We ran HSE06 hybrid DFT on Hf4GaS8 [F-43m] and found that its density of states within about 0.4 eV of the Fermi energy is 0.336 states/eV per atom, its arithmetic mean of the Voigt and Reuss shear moduli is 22.17 GPa, its VRH-averaged elastic modulus E is 55.81 GPa, its second-order elastic constant C11 is 66.49 GPa, its second-order elastic constant C12 is 24.56 GPa and its second-order elastic constant C44 is 23.01 GPa.
When AuCu₄In₃ [P3m1] is calculated with r2SCAN meta-GGA, the density of states within about 0.2 eV of the Fermi energy is 0.327 states/eV per atom.
When MnFeHfGa₂ [I4̄m2] (with the lattice vectors of MnFeHfSi₂) is calculated with PBEsol+DMFT, the largest local d moment surviving at long times in the paramagnet is 2.164 Bohr magnetons and the largest instantaneous d-shell magnetic moment is 2.731 Bohr magnetons.
When Fr₂AsOF₅ [I4mm] (at 6 GPa) is calculated with HSE06 hybrid DFT, the average electron effective mass is 0.60 m0.
We ran HISS on C₁₂H₁₀S₂ [P2₁/c] and found that its calculated Eg (direct) is 3.308 eV.
When USbTe [I4/mmm] is calculated with HSE03, the magnetization M is 0.9 Bohr magnetons per atom. Measurements on USbTe (P4/nmm) find a saturation moment per atom of 0.64 μB (5 K, spontaneous moment from easy-axis magnetisation).
We ran optPBE-vdW on Sn₅S₂SeTe₂ [R3̄m] ((0001)-plane biaxial strain: +1.6%) and found that its E(ε) − E(0) is 3.149 meV per atom and its mean biaxial stress (tension positive) is 1.086 GPa.
When PbZn₃SSe₃ [Pmm2] is calculated with HSE06 hybrid DFT, the cell volume per atom is 26 Å^3/atom.
We ran r²SCAN+rVV10 on copper(II) chloride [P2₁/c] and found that its mass density is 3.624 g/cm3, its nearest-neighbor distance averaged over all atoms is 2.291 Å, its lattice parameter a is 5.628 Å, its unit-cell parameter b is 3.669 Å, its cell parameter along the c axis is 5.981 Å and its conventional unit-cell parameter β is 94.07 deg. In the lab, CuCl2 (C2/m) shows a density of 3386 kg/m³, or 3.386 g/cm³ (298 K).
We ran r2SCAN meta-GGA on RbLiCuAs [P21/m] and found that its direction-averaged hole mass mh (harmonic mean) is 0.300 m0.
When ZrIrAs [P4/nmm] is calculated with r2SCAN meta-GGA, the density of states within about 0.2 eV of the Fermi energy is 0.562 states/eV per atom.
We ran GGA-PBEsol on KBe₂BO₃H₂ [R32] and found that its formation energy per atom is -1.8 eV per atom.